Simulation summary

MgZn5S6 (P3m1) | DFT (PBEsol) | ΔHf -0.91 eV per atom
β-Zn2V2O7 (C2/m, No. 12), -1.2% uniaxial strain along [100] | rSCAN (remark: doubtful) | mh* (harmonic average over directions) 2.550 m₀
P2OSe2 (P4/nmm), on the lattice of As2OSe2 | hybrid DFT (HSE06) | theoretical energy gap 0.00 eV
thenardite (Na2SO4), +1.5% biaxial strain in the (001) plane | WC | conduction-band effective mass 0.51 m₀
Tl2SnGeCl6 (Pm, No. 6) | SevenNet-0 (machine-learned potential) | min. optical phonon freq. at Γ (imag. as negative) 14.01 1/cm
ordered In0.5Ga0.5Se (P-6m2, No. 187) | HSE06@PBE | theoretical energy gap 1.06 eV
Ru2IrNi (P2/m), at 20 GPa | DFT (PBE) | electronic density of states near the Fermi level (within about 0.2 eV) 1.171 states/eV per atom | average band velocity magnitude at EF 4.024 10⁵ m/s
La2ScAlO6 (P4/mmm, No. 123), at 3 GPa | revPBE | theoretical energy gap 3.02 eV
ordered AlP0.2As0.8 (I-4, No. 82), -1.5% biaxial strain in the (001) plane | DFT (PBEsol) (remark: without LO-TO splitting) | highest-frequency Γ mode without LO–TO splitting 416 1/cm
NbZrSi2O8 (I-4m2, No. 119) | rSCAN | electronic density of states near the Fermi level (within about 0.4 eV) 0.220 states/eV per atom
InBAsBi (R3m, No. 160) | DFT (PBE) | V/N 25.4 A^3/atom
Ga4B3P7 (Cm, No. 8) | DFT (LDA) | conduction-band effective mass 0.33 m₀
tetragonal BaC2 (I4/mmm) | DFT (PBE) (remark: without LO-TO splitting) | highest-frequency Γ mode without LO–TO splitting 1845 1/cm; vs measured: highest zone-centre phonon 1832 cm⁻¹ (powder)
Zr6CN5 (P-3m1) | PET-MAD-S 1.6 (machine-learned potential) | bulk modulus K 212 GPa
alpha-NaVO3 (C2/c), +0.5% biaxial strain in the (100) plane | hybrid DFT (HSE06) | theoretical minimum direct band gap 4.844 eV; vs measured: unstrained NaVO3 (C2/c): band gap 3.1 eV (powder, 295 K, diffuse reflectance)
Rb2PtF6 (P-3m1), +1.5% shear strain between [11-20] and [1-100] | DFT (r2SCAN) | min. optical phonon freq. at Γ (imag. as negative) 75.84 1/cm | mean electronic dielectric constant ε∞ 2.370 | static refractive index n(0) averaged over directions 1.540; vs measured: unstrained Rb2PtF6 (P-3m1): refractive index 1.508 (single crystal, least principal value)